Calculations on parkerite-type Bi2Pd3Se2 (+1.5% uniaxial deformation along [001]) with PET-MAD-S 1.6 (machine-learned potential) yield a mean atomic volume of 22.5 Å^3/atom. With DFT (LDA), we obtain for rock-salt thorium monosulfide a mean atomic volume of 22.4 Å^3/atom. In experiments on it, the volume is 22.80 Å³/atom (diffraction). With PET-OMAD-S+D3(BJ) (machine-learned potential), we obtain for tetrafluoromethane phase II (under 2 GPa pressure) a mean atomic volume of 11.3 Å^3/atom. Experimentally, CF4 (C2/c) at ambient pressure has a volume of 13.28 Å³/atom (diffraction). Calculations on rhombohedral bismuth indium sulfide Bi3InS6 (R-3m) (ordering with R-3m symmetry, 0% of pairs unlike) with PET-OMat-S+D3(BJ) (machine-learned potential) yield a mean atomic volume of 24.6 Å^3/atom. Calculations on tetragonal mercury(I) fluoride (I4/mmm) with rev-vdW-DF2 yield a mean atomic volume of 18.9 Å^3/atom. In experiments on it, the volume is 18.25 Å³/atom (diffraction). Calculations on orthorhombic In3B2As5 (Imm2) (biaxial ε∥ = -1.5%, (100) plane) with GAM yield a mean atomic volume of 22.3 Å^3/atom. With mBEEF, we obtain for FePtNiSi3 (Pmm2) a mean atomic volume of 13.3 Å^3/atom. With DFT (r2SCAN), we obtain for tetragonal Ti2Nb3Cu5 intermetallic (P4/mmm) a mean atomic volume of 14.5 Å^3/atom. With Tersoff (force field), we obtain for hexagonal-diamond germanium (P63/mmc) (biaxial ε∥ = +3%, (11-20) plane) a mean atomic volume of 23.7 Å^3/atom. In the lab, unstrained Ge (Fd-3m) shows a volume of 22.63 Å³/atom (298 K, diffraction). Calculations on Ca2UAs2O10 (C2/m) with hybrid DFT (HSE06) yield a mean atomic volume of 14.1 Å^3/atom. With PET-OMat-S (machine-learned potential), we obtain for V6GePb (Pm-3) (at 6 GPa) a mean atomic volume of 14.2 Å^3/atom. Calculations on tetragonal Cd3Be2SSe4 (I-4m2) with DFT (r2SCAN) yield a mean atomic volume of 23.0 Å^3/atom. Calculations on tetragonal Ba2PdIn7 intermetallic (P-4m2) with DFT (r2SCAN) yield a mean atomic volume of 28.7 Å^3/atom. Calculations on monoclinic magnesium lead mercury telluride MgPb3Hg2Te6 (C2) with hybrid DFT (HSE06) yield a mean atomic volume of 41.1 Å^3/atom. With DFT (r2SCAN), we obtain for cubic Pu4SeS3 (Pm-3m) (biaxial ε∥ = +2.4%, (001) plane) a mean atomic volume of 24.3 Å^3/atom. Calculations on rhombohedral Hg7S5SeTe (R3m) with DFT (PBEsol) yield a mean atomic volume of 27.2 Å^3/atom. With DFT (r2SCAN), we obtain for orthorhombic Al3In2As3Sb2 (Imm2) (biaxial ε∥ = +0.5%, (001) plane) a mean atomic volume of 27.6 Å^3/atom. Calculations on triclinic C6H14N4O4Te2 (P-1) with r²SCAN+D3(BJ) yield a mean atomic volume of 11.7 Å^3/atom. With DFT (r2SCAN), we obtain for cubic calcium manganese fluoride CaMnF6 (Fm-3m) a mean atomic volume of 16.6 Å^3/atom. Calculations on HfCu2Zn (P4/mmm) with DFT (r2SCAN) yield a mean atomic volume of 14.5 Å^3/atom. With PET-OMat-S (machine-learned potential), we obtain for rhombohedral MgLa4Ag2Zn intermetallic (R-3m) (-0.5% uniaxial deformation along [0001]) a mean atomic volume of 28.5 Å^3/atom. With DFT (r2SCAN), we obtain for infinite-layer CuSrO2 (P4/mmm) a mean atomic volume of 13.2 Å^3/atom. Calculations on monoclinic indium gallium aluminum antimonide InGaAlSb3 (Cm) (+1.5% uniaxial deformation along [001]) with DFT (PBEsol) yield a mean atomic volume of 30.8 Å^3/atom. With DFT (PBEsol), we obtain for rhombohedral calcium rhodium fluoride CaRhF6 (R-3) a mean atomic volume of 15.4 Å^3/atom. Calculations on monoclinic Nb2La2SiO9 (C2/m) with DFT (PBEsol) yield a mean atomic volume of 12.8 Å^3/atom. Calculations on orthorhombic FeCoPtNi intermetallic (Pmmm) with MACE-MPA-0 (machine-learned potential) yield a mean atomic volume of 12.6 Å^3/atom. With hybrid DFT (HSE06), we obtain for YGaSnSi (P4/mmm) (+2% biaxial strain in the (110) plane) a mean atomic volume of 21.8 Å^3/atom. With DFT (PBEsol), we obtain for trigonal InBN2 (P-3m1) a mean atomic volume of 12.7 Å^3/atom. With mBEEF, we obtain for RuFe2ZnC (P4/mmm) a mean atomic volume of 11.5 Å^3/atom. With PET-OMat-S (machine-learned potential), we obtain for cubic TaCoNiTi intermetallic (F-43m) a mean atomic volume of 13.9 Å^3/atom. With DFT (PBEsol), we obtain for MgCdZnSe3 (P63mc) a mean atomic volume of 25.5 Å^3/atom. Calculations on L12 titanium trialuminide (Pm-3m) (-1% uniaxial deformation along [110]) with DFT (r2SCAN) yield a mean atomic volume of 15.4 Å^3/atom.